PuGa (I4/mmm, No. 139) | r2SCAN (remark: doubtful: it relaxed to a cell whose proportions differ from the given one's by over 8%) | volume per atom 22.0 Å³ per atom
Ba3ZnAs2O (P4/mmm), at 2 GPa | LDA | volume per atom 29.7 Å³ per atom
V2MoSn (Ama2) | r2SCAN | volume per atom 15.5 Å³ per atom
Nb2W3Ni (C2, No. 5), at 8 GPa | HSE06 | volume per atom 15.4 Å³ per atom
C23H25NO4 (P-1), at 1 GPa | rVV10 (remark: doubtful: the cell isn't fully relaxed) | volume per atom 8.6 Å³ per atom; vs lab value: C23H25NO4 (P-1) at ambient pressure: volume = 9.66 Å³/atom (173 K, diffraction)
Mg2Y2Rh4SnSi3 (P1, No. 1) | MACE-MPA-0 (machine-learned potential) | volume per atom 17.8 Å³ per atom
InGaAl10N10As2 (P1) | PBEsol | volume per atom 12.5 Å³ per atom
Ag5Zn4 (I4/mmm, No. 139) | r2SCAN | volume per atom 15.9 Å³ per atom
C6H6N2O5 (P2_1/c, No. 14) | CHGNet 0.3.0+D3(BJ) (machine-learned potential) | volume per atom 9.6 Å³ per atom; vs lab value: volume = 10.14 Å³/atom (150 K, diffraction)
WNb2S6 (P-6m2, No. 187), at 2 GPa | GFN1-xTB (tight binding) (remark: doubtful: it relaxed to a cell whose proportions differ from the given one's by over 8%) | volume per atom 16.2 Å³ per atom
SiSb4Te7 (P-3m1), +2.4% biaxial strain in the (0001) plane | r2SCAN+rVV10 | volume per atom 32.1 Å³ per atom
cubic spinel cadmium indate | HSE06 | volume per atom 14.0 Å³ per atom; vs lab value: volume = 13.75 Å³/atom (diffraction)
Ti2MnPt2CuIn2 (P-4m2, No. 115) | PBEsol | volume per atom 15.5 Å³ per atom
tin diselenide (R-3m, No. 166) | vdW-DF-cx | volume per atom 27.4 Å³ per atom; vs lab value: SnSe2 (P-3m1): volume = 25.64 Å³/atom (diffraction)
MgHg2S2Se (Cmc2_1, No. 36) | PET-OMat-S (machine-learned potential) | volume per atom 26.8 Å³ per atom
YRu2BP (Cmcm, No. 63) | MACE-MPA-0 (machine-learned potential) | volume per atom 15.1 Å³ per atom
Cu3Al5 (C2/m), at 4 GPa | EAM (force field) | volume per atom 13.1 Å³ per atom
Lu3Cu3SeS5 (P31m) | HSE06 | volume per atom 20.4 Å³ per atom
Cs2Hg2Te3 (C2/m, No. 12) | PBEsol | volume per atom 41.3 Å³ per atom
Sc3HfCd4 (P4/mmm) | MACE-MPA-0 (machine-learned potential) | volume per atom 22.0 Å³ per atom
alpha-Ga4GeO8, uniaxial strain ∥ [010]: -3% | MACE-MPA-0 (machine-learned potential) | volume per atom 11.2 Å³ per atom; vs lab value: unstrained Ga4GeO8 (C2/m): volume = 10.84 Å³/atom (diffraction)
magnesium metagermanate (P2_1/m, No. 11), uniaxial strain ∥ [010]: -3% | rev-vdW-DF2 | volume per atom 12.0 Å³ per atom; vs lab value: unstrained MgGeO3 (C2/c): volume = 10.88 Å³/atom (293 K, diffraction)
K2CdGe (Cmcm), at 2 GPa | HSE06 | volume per atom 31.3 Å³ per atom
CePt4In (F-43m, No. 216) | PBEsol | volume per atom 18.1 Å³ per atom
MgBe4SSe4 (R3m, No. 160), +1% biaxial strain parallel to (10-10) | PET-OMAD-S (machine-learned potential) | volume per atom 18.2 Å³ per atom
Cs2Te5 (C2/m, No. 12) | PBEsol | volume per atom 40.0 Å³ per atom
Mg7P3 (P6_3mc, No. 186) | HSE06 | volume per atom 19.7 Å³ per atom
Sr5CaO6 (C2/m), -1% biaxial strain in the (010) plane | PBEsol | volume per atom 16.1 Å³ per atom
Pd5TlSb (P4/mmm, No. 123) | BEEF-vdW | volume per atom 18.6 Å³ per atom
Na2BrI (P4/mmm, No. 123) | r2SCAN0 | volume per atom 29.9 Å³ per atom
Co4Pt5In (P4/mmm) | MACE-MPA-0 (machine-learned potential) | volume per atom 14.3 Å³ per atom
AgNi2IO6 (R3, No. 146), +2% biaxial strain parallel to (0001) | r2SCAN (remark: not the ground state) | volume per atom 11.8 Å³ per atom